Computed values

According to PW91, a two-dimensional (2D) nanosheet of β-H₂NiO₂ (1L) has a largest atomic spin magnetic moment of 1.626 μ_B.
According to rVV10, trigonal ScVBr₆ in P3̄1m has a largest atomic spin magnetic moment of 1.740 μ_B.
At the rev-vdW-DF2 level, CrGaS2Br2 in Pmm2 shows a largest atomic spin magnetic moment of 2.840 μ_B.
At the PBE+D3(BJ) level, Fe substituting for Mo (site 2 of 2) in WMo2S6 in Cm (1 in 6) shows a largest atomic spin magnetic moment of 1.077 μ_B.
At the DFT (PBEsol) level, Mn substituting for Ru in marcasite-type RuAs2 in Pnnm (1 in 8) shows a largest atomic spin magnetic moment of 1.203 μ_B.
Experiment gives CoC2N2S2 (C2/m) an ordered moment of 3.02 μB (for Co, 1.5 K, neutron powder diffraction). According to rev-vdW-DF2, monoclinic CoC₂N₂S₂ in C2/m has a largest atomic spin magnetic moment of 0.776 μ_B.
At the WC level, MnSe in R-3m shows a largest atomic spin magnetic moment of 4.179 μ_B.
At the PBE+D3(BJ) level, a two-dimensional (2D) nanosheet of rhombohedral MnBiSbTe₄ in R3m (2L) shows a largest atomic spin magnetic moment of 4.143 μ_B.
At the PBE+D3(BJ) level, a neutral N interstitial in Ga2NAs in P-4m2 (32-atom cell) shows a largest atomic spin magnetic moment of 0.296 μ_B.
According to DFT (PBE), a (112̄0) slab of hexagonal CoFe in P6̄m2 (t_film = 6.2 Å) (remark: not the ground state) has a largest atomic spin magnetic moment of 2.892 μ_B.
According to SCAN, O3-NaCrO2 in R-3m (remark: not the ground state) has a largest atomic spin magnetic moment of 2.855 μ_B.
At the DFT (PBE) level, the point defect Mg_{In} in a sheet of InGaSSe (1-in-9 replacement) shows a largest atomic spin magnetic moment of 0.176 μ_B.
According to DFT (PBE), a vanadium substitutional on Si (site 1 of 2) in monoclinic GeSi₂N₄ in Cc (1-in-8 replacement) (remark: doubtful) has a largest atomic spin magnetic moment of 0.697 μ_B.
According to WC, rhombohedral LiVF₃ in R3c has a largest atomic spin magnetic moment of 2.578 μ_B.
At the DFT (r2SCAN) level, CsCrS2 in R-3m shows a largest atomic spin magnetic moment of 2.884 μ_B.
At the DFT (PBE) level, the neutral point defect V_{N} (site 2 of 8) in monoclinic GeSi₅N₈ in Pm (simulation box of 28 atoms) shows a largest atomic spin magnetic moment of 0.152 μ_B.